First-principles data

| Compound | Space group | Case | Method | Remark | Volume [Å³/atom] | experimental value |
|---|---|---|---|---|---|---|
| trigonal Pb₂SnS₃ | P-3m1, no. 164 | - | SevenNet-0 (machine-learned potential) | - | 26.4 | - |
| CoPb2TeO6 | Fm-3m | - | MACE-MPA-0 (machine-learned potential) | not the ground state | 13.4 | volume = 12.82 Å³/atom (diffraction) |
| monoclinic Cu₂BiS₃ | P2₁/c, no. 14 | - | PET-OMat-S (machine-learned potential) | - | 22.1 | - |
| tetragonal Ba₂ZrTiO₆ | P4/mmm, no. 123 | -0.5% biaxial strain in the (100) plane | rigid-ion Morse (force field) | - | 13.8 | - |
| orthorhombic MnFe₂ | Fmmm, no. 69 | -1.6% biaxial strain in the (010) plane | PET-OMat-S (machine-learned potential) | - | 11.0 | - |
| Fe2PtNi | Pmmm | -0.8% biaxial strain in the (010) plane | MACE-MPA-0 (machine-learned potential) | - | 12.8 | - |
| cubic Fe₂GeS₄ (iron germanium sulfide) | Fd-3m, no. 227 | +0.8% biaxial strain in the (001) plane | PET-OMat-S (machine-learned potential) | - | 16.7 | - |
| cubic ZnMn₂Se₄ | Fd-3m, no. 227 | -1.5% biaxial strain in the (001) plane | CHGNet 0.3.0 (machine-learned potential) | - | 21.7 | - |
| tetragonal Pt₆ZnSn | P4/mmm, no. 123 | +2.4% uniaxial strain along [001] | DFT (PBE) | - | 16.0 | - |
| monoclinic Nb₃AsP₂ | C2, no. 5 | - | DFT-LDA | - | 15.8 | - |
| ScInGe | F-43m | - | PET-MAD-S 1.6 (machine-learned potential) | - | 24.3 | - |
| orthorhombic NiCo₃Si₈ | Cmmm, no. 65 | +1.6% biaxial strain in the (010) plane | GFN1-xTB (tight binding) | - | 14.0 | - |
| tetragonal Na₂TiMoO₆ | P4/mmm, no. 123 | - | DFT (PBEsol) | - | 11.4 | - |
| TiTa | P3m1 | - | DFT (PBEsol) | - | 17.4 | - |
| trigonal ZnGeN₂ (zinc germanium nitride) | P3m1, no. 156 | - | r2SCAN meta-GGA | - | 11.5 | ZnGeN2 (Pna21): volume = 11.40 Å³/atom (diffraction) |
| cubic Cs₂CuInBr₆ | Fm-3m, no. 225 | - | SevenNet-0 (machine-learned potential) | - | 32.7 | - |
| SiO2 | P6322 | - | PBEsol+D3(BJ) | - | 14.7 | SiO2 (P3221): volume = 12.57 Å³/atom (diffraction) |
| tetragonal ZrW₃O₈ | P-4m2, no. 115 | - | PET-OMat-S (machine-learned potential) | doubtful: it relaxed to a cell whose proportions differ from the given one's by over 8% | 14.0 | - |
| tetragonal Li₂PbNb₂O₇ | I4/mmm, no. 139 | - | DFT-LDA | - | 11.4 | - |
| tetragonal InSc₂AlN₄ | P-4m2, no. 115 | - | DFT-LDA | - | 13.2 | - |
| rhombohedral LaAlO₃ (LAO) | R3, no. 146 | - | DFT (PBEsol) | - | 12.4 | LaAlO3 (Pm-3m): volume = 11.08 Å³/atom (diffraction) |
| orthorhombic SnSiO₄ | Cmmm, no. 65 | - | WC | - | 10.0 | - |
| cubic TiO₂ (titania) | Fd-3m, no. 227 | +3% biaxial strain in the (001) plane | PET-OMAD-S+D3(BJ) (machine-learned potential) | - | 24.1 | unstrained TiO2 (P42/mnm): volume = 10.41 Å³/atom (diffraction) |
| orthorhombic Nb₂O₅ (niobium(V) oxide) | Pbam, no. 55 | -0.75% biaxial strain in the (010) plane | DFT (PBE) | - | 17.5 | unstrained Nb2O5 (C2/c): volume = 11.91 Å³/atom (diffraction) |